We ran hybrid DFT (HSE06) on Au4Si(0 0 1) surface (C2221, orthorhombic) (film thickness 11.7 Å) (remark: doubtful: it includes the strain energy of another functional's geometry) and found that its surface formation energy is 0.89 J/m². We ran DFT (r2SCAN) on Cu5Zn2Al(1 0 0) surface (I4/mmm, tetragonal) (film thickness 3.7 Å) and found that its surface formation energy is 1.54 J/m². We ran DFT-LDA on RhCu4Ag4 (I4/mmm, tetragonal) (remark: doubtful: it includes the strain energy of another functional's geometry) and found that its ΔE_f is 0.17 eV/atom. We ran GW (G₀W₀@r2SCAN) on Bi substituting for Sb in Ba2ScSbO6 (Fm-3m) (1 in 4) and found that its calculated max. energy gap near E_F is 4.096 eV and its calculated HOMO-LUMO gap is 4.096 eV. In experiments on undoped Ba2ScSbO6 (Fm-3m), the band gap is 4.2 eV (powder, diffuse reflectance). When a neutral Sn-on-Se antisite in AgCu2SnSe4 (I-42m) (32-atom cell) is calculated with r2SCAN+rVV10, the density of electronic states g(E) within roughly 0.4 eV on either side of the Fermi level is 0.375 states/eV per atom. When Sb substituting for Se (site 2 of 3) in TaWSSe3 (P-3m1) (1 in 18) is calculated with rVV10, the density of electronic states g(E) within roughly 0.4 eV on either side of the Fermi level is 0.388 states/eV per atom. We ran hybrid DFT (HSE06) on the Zn_{In} defect in chalcopyrite silver indium ditelluride (1 out of 8) (remark: doubtful: it includes the strain energy of another functional's geometry) and found that its substitution energy E_sub is 0.74 eV. We ran DFT (r2SCAN) on SnPb5SeTe3S2 (Pm) and found that its directionally averaged hole effective mass (harmonic mean) is 0.126 mₑ and its enthalpy of mixing ΔH_mix from the Pm end members SnPb5SeTe5 and SnPb5SeS5 is 36.85 meV per atom. When the neutral Ru_{Ir} defect in La2RuIrP2O2 (P-4m2, tetragonal) (32-atom supercell, referenced to the pure elements) is calculated with DFT (r2SCAN), the E_form is -0.18 eV. When Au3Cu8 (C2/m, monoclinic) is calculated with optPBE-vdW, the density of electronic states g(E) within roughly 0.4 eV on either side of the Fermi level is 0.293 states/eV per atom. We ran DFT (r2SCAN) on Cs2BaCd2Te4 (C2/m, monoclinic) (remark: doubtful) and found that its electron effective mass is 0.28 mₑ. We ran DFT (PBEsol) on Co substituting for Rh (site 2 of 2) in RhSi2 (C2/m) (1 in 12) and found that its lattice parameter a is 5.553 Å, its unit cell dimension b is 11.01 Å, its c-axis lattice parameter is 5.552 Å, its mean dopant-site bond length (CN = 9) is 2.395 Å and its change in average atomic volume is -1.241 %. We ran optB88-vdW on the B_{C} defect in tetragonal yttrium dicarbide (I4/mmm, tetragonal) (1 out of 16) (remark: doubtful: it includes the strain energy of another functional's geometry) and found that its substitution energy E_sub is 0.49 eV. We ran HSE12s on rock-salt yttrium mononitride (Fm-3m, cubic) and found that its calculated max. energy gap near E_F is 1.206 eV and its calculated HOMO-LUMO gap is 1.206 eV. Experimentally, it has a band gap of 1.5 eV. We ran hybrid DFT (HSE06) on MgAgCl3 (P21/m, monoclinic) and found that its calculated smallest valence-to-conduction band gap at the same k-point is 4.330 eV and its directionally averaged hole effective mass (harmonic mean) is 1.777 mₑ. When Al substituting for Ge (site 1 of 2) in CuInGe2O6 (R3) (1 in 8) is calculated with DFT (r2SCAN), the density of electronic states g(E) within roughly 0.4 eV on either side of the Fermi level is 0.663 states/eV per atom. We ran DFT (r2SCAN) on Au3Ag2In2(1 0 0) surface (C2/m, monoclinic) (film thickness 17.7 Å) and found that its work function Φ is 4.40 eV. When Cu3Au-type PtCu3(3 1 1) surface (film thickness 5.5 Å) is calculated with DFT (r2SCAN), the density of electronic states g(E) within roughly 0.2 eV on either side of the Fermi level is 0.349 states/eV per atom. We ran SevenNet-0 (machine-learned potential) on Mn6Co5Ni(0 0 1) surface (Immm, orthorhombic) (film thickness 6.0 Å) and found that its surface formation energy is 1.50 J/m². We ran DFT-LDA on the Te_{As} defect (next to 1 Al and 3 Ga) in Ga3Al2As3Sb2 (Cm, monoclinic) (1 out of 9) (remark: doubtful: it includes the strain energy of another functional's geometry) and found that its substitution energy E_sub is 0.90 eV. We ran DFT (PBEsol) on BaPd2GaSb(1 0 0) surface (P4/nmm, tetragonal) (film thickness 6.9 Å) and found that its work function Φ is 3.49 eV. We ran DFT (r2SCAN) on Cd2ZnSSe2(1 1 0) surface (Cmc21, orthorhombic) (film thickness 18.6 Å) and found that its surface formation energy is 0.79 J/m². When the Si_{N} defect (next to 4 In and 2 Sc) in YSc2In3N6 (Pmmm, orthorhombic) (1 out of 24) is calculated with revPBE0, the cell spin magnetic moment is 1 Bohr magnetons and the highest spin magnetic moment among all atomic sites is 0.352 Bohr magnetons. When Zn3Se2Te (P3m1, trigonal) is calculated with DFT (r2SCAN), the lattice parameter a is 4.119 Å and the c-axis lattice parameter is 10.07 Å.